First-principles data

crystal  symmetry  system  functional  magnetization M [μ_B/atom]  measured
Cr3Se4  P-1  +3% biaxial strain in the (001) plane  HSE06 hybrid DFT  0.00  -
NbNi  P4/mmm  on the lattice of NbPd  LAK  0.26  -
MgMnSe2  P-4m2, tetragonal  -  r2SCAN meta-GGA  1.25  -
Ni3Fe  Pmmm  -  DFT-LDA  1.05  Ni3Fe (Cu3Au type, Pm-3m): saturation moment per atom = 1.2 μB (ordered, approximate)
Pd9Ni2Au  P4/mmm, tetragonal  -  DFT (PBEsol)  0.28  -
C15 TaCo2  Fd-3m  -  vdW-DF-cx  0.00  -
RuZrVN2  R3m, rhombohedral  -  r2SCAN meta-GGA  0.43  -
Ru3Co4Ag  Cm, monoclinic  -  DFT (PBEsol)  0.77  -
CoPt3  Pm-3m  -  mTASK  0.78  saturation moment per atom = 0.61 μB
Ru2IrCo3Ni2  Pmmm  -  r2SCAN+rVV10  1.11  -
Mn3CuAl4  Pmmm, orthorhombic  -  MS-B86bl  0.83  -
La2CoO4  Cmce  spins ferromagnetic  HSE06 hybrid DFT  0.14  -
Cr3NbHf2N6  P3m1  at 10 GPa  HSEsol  0.61  -
Fe2CoB2  Immm, orthorhombic  under 5 GPa  N12  0.70  -
ZrMnGaC  P-6m2, hexagonal  -  r2SCAN meta-GGA  0.63  -
Mn7Co  R-3m, rhombohedral  -  DFT-LDA  3.34  -